Simulation summary

With HSEsol, we obtain for Ca3TaO4 (space group Pm-3m, No. 221) (on the lattice of Ca3VO4) a calculated E_gap of 0.0 eV.
With BLYP, we obtain for Sc4InN5 (space group R-3m, No. 166) a calculated E_gap of 0.6 eV.
With GW (G0W0 from PBE), we obtain for RbCl (space group Pm-3m) (+2% biaxial strain in the (111) plane) a calculated E_gap of 7.4 eV. Measurements on unstrained RbCl (Fm-3m) find a band gap of 8.3 eV.
Calculations on InP (space group P63mc) (on the lattice of InAs) with GGA-PBE yield a calculated E_gap of 0.0 eV. In the lab, InP (P63mc) shows a band gap of 1.42 eV (nanostructure, 300 K, photoluminescence).
Calculations on Hf4S7Se (space group R3m, No. 160) with rSCAN yield a calculated E_gap of 0.7 eV.
Calculations on SiC (space group P3m1, No. 156) with HSE06@PBE yield a calculated E_gap of 2.7 eV. Experimentally, SiC (4H, P63mc) has a band gap of 3.26 eV (300 K).
Calculations on HfGeTi2O8 (space group P2, No. 3) (-1.2% biaxial strain in the (001) plane) with GLLB-SC yield a calculated E_gap of 5.2 eV.
Calculations on Sb2Se2Te (space group R-3m, No. 166) with LDA (remark: doubtful: the gap is so narrow that the bands may be crossed or inverted) yield a calculated E_gap of 0.1 eV.
Calculations on KYSn2O6 (space group I-42m, No. 121) with GGA-PBEsol yield a calculated E_gap of 1.8 eV.
With HSE06, we obtain for K2SnGeO4 (space group C2) a calculated E_gap of 3.5 eV.
With HSEsol, we obtain for 2H-CuAlO2 (space group P6_3/mmc, No. 194) (at 12 GPa) a calculated E_gap of 3.7 eV.
With HSE06, we obtain for Pb2TiSnO6 (space group P4/mmm, No. 123) (on the lattice of Ca2TiSnO6) a calculated E_gap of 3.0 eV.
With r²SCAN, we obtain for PtCuAl2 (space group P21) a calculated E_gap of 0.0 eV.
With GW (G0W0 from PBE), we obtain for wurtzite MgTe (-0.75% biaxial strain in the (0001) plane) a calculated E_gap of 3.6 eV. In the lab, unstrained MgTe (β, wurtzite, P63mc) shows a band gap of 3.49 eV (direct).
With HSE06@PBE, we obtain for AlNbO4 (space group P2/c, No. 13) a calculated E_gap of 5.2 eV.
Calculations on Ga4AlAsPSb3 (space group Cm, No. 8) with PBE+D4 yield a calculated E_gap of 0.2 eV.
Calculations on Pb2SSe (space group P4/nmm, No. 129) (-0.8% uniaxial strain along [001]) with GGA-PBEsol (remark: doubtful: the gap is so narrow that the bands may be crossed or inverted) yield a calculated E_gap of 0.1 eV. In experiments on unstrained PbS0.5Se0.5 (alloy, Fm-3m), the band gap is 0.33 eV (300 K).
Calculations on Ba2NiWO6 (space group Fm-3m) with GGA-PBE yield a calculated E_gap of 1.4 eV. In experiments on it, the band gap is 3.2 eV (powder, UV-visible diffuse reflectance).
Calculations on SnSi3O8 (space group C2/m) (-0.5% biaxial strain in the (100) plane) with HSE06@PBE yield a calculated E_gap of 5.6 eV.
With WC, we obtain for a 2D sheet of WMoS4 (+2% uniaxial strain along a shortest lattice vector, other dimensions held) a calculated E_gap of 1.7 eV.
With GGA-PBEsol, we obtain for TaNbO5 (space group Pmn21) (-1.5% biaxial strain in the (001) plane) a calculated E_gap of 1.7 eV.
Calculations on GaAlNAs (space group P3m1, No. 156) (-3% biaxial strain in the (0001) plane, other dimensions held) with LAK yield a calculated E_gap of 0.0 eV.
With HSE06@PBE, we obtain for SiO2 (space group P6_222, No. 180) a calculated E_gap of 7.4 eV. As measured, SiO2 (amorphous) has a band gap of 8.8 eV (photoconductivity threshold taken as the gap).
With HSE06, we obtain for BaPbTi2O6 (space group Pmm2) a calculated E_gap of 3.6 eV.
With GGA-PBEsol, we obtain for Li2TaNbO6 (space group R-3, No. 148) (+3% uniaxial strain along [11-20], other dimensions held) a calculated E_gap of 2.7 eV.
Calculations on SnGa (space group P6_3mc, No. 186) with WC yield a calculated E_gap of 0.0 eV.
With HSE06, we obtain for Al4Se3S (space group P3m1, No. 156) (+2.4% biaxial strain in the (0001) plane) a calculated E_gap of 1.7 eV.
With HSE06@PBE, we obtain for hexagonal WO3 (space group P6/mmm) a calculated E_gap of 2.2 eV. Measurements on WO3 (hexagonal, P6/mmm) find a band gap of 2.74 eV (nanostructure, UV-vis diffuse reflectance).
With PBE0@PBE, we obtain for SnMgO2 (space group P2_1/m, No. 11) a calculated E_gap of 3.2 eV.
With rSCAN, we obtain for PdNiSi2 (space group P21/m) a calculated E_gap of 0.0 eV.
Calculations on Cd3S2Se (space group P3m1, No. 156) with HSE06@PBE yield a calculated E_gap of 1.6 eV.
With r²SCAN, we obtain for beta-Si3N4 (space group P6_3/m, No. 176) (at 5 GPa) a calculated E_gap of 5.1 eV. Experimentally, Si3N4 (amorphous) at ambient pressure has a band gap of 5.0 eV (298 K).